Ba3In3N5 (space group C2/c, monoclinic) by r²SCAN => volume 20 Å³/atom
Ba3Zn2Sb4 (space group C2/m) by r²SCAN => volume 34 Å³/atom
CaMn2Bi2 (space group P-3m1) by r²SCAN => volume 28 Å³/atom
Th(TeO3)2 (space group P21/c, monoclinic) by r²SCAN => volume 16 Å³/atom
Ta3Te4 (space group P63/m, hexagonal) by r2SCAN+rVV10 => volume 26 Å³/atom
Ag6Zn7 (space group R-3m, rhombohedral) by r²SCAN => volume 15 Å³/atom
Mg4TeSe2S (space group P-4m2, tetragonal) by r²SCAN => volume 27 Å³/atom
Ca6SnO8 (space group Fm-3m, cubic) by HSE => volume 14 Å³/atom
ScSb3Te6 (space group R-3m, rhombohedral) by HSE06+D3 => volume 30 Å³/atom
AgHg2BS4 (space group Pmn21, orthorhombic) by r²SCAN => volume 21 Å³/atom
Ho2Ir5B4 (space group Fmmm, orthorhombic) by r2SCAN+rVV10 => volume 14 Å³/atom
Ca2Ir3O8 (space group R-3m, rhombohedral) by r²SCAN => volume 13 Å³/atom
CoIn2Ga6 (space group Fm-3m) by r²SCAN => volume 19 Å³/atom
Mg2Te3O8 (space group C2/c, monoclinic) by r²SCAN => volume 15 Å³/atom
BaAuZn2Ge (space group I4mm, tetragonal) by r²SCAN => volume 22 Å³/atom
InSbTe4 (space group C2/m, monoclinic) by HSE06+D3 => volume 29 Å³/atom
Sn2Te3 (space group R-3, rhombohedral) by rev-vdW-DF2 => volume 38 Å³/atom
MoCuZn2 (space group P4/mmm, tetragonal) by r²SCAN => volume 14 Å³/atom
Ni2Co(PO4)2 (space group P21, monoclinic) by r2SCAN+U => volume 11 Å³/atom
NaLuS2 (space group R-3m, rhombohedral) by HSE => volume 22 Å³/atom [expt.: volume 21.69 Å³/atom (300 K, diffraction)]
ScMoO4 (space group P2/c, monoclinic) by r²SCAN => volume 11 Å³/atom
Cd2Zn2Te3S (space group C2, monoclinic) by r2SCAN+rVV10 => volume 29 Å³/atom
Ba2Tm2Zn8O13 (space group Cm, monoclinic) by HSE => volume 14 Å³/atom
Sr2Sc2(B2O5)(BO3)2 (space group P-1) by r2SCAN+rVV10 => volume 11 Å³/atom [expt.: volume 11.60 Å³/atom (diffraction)]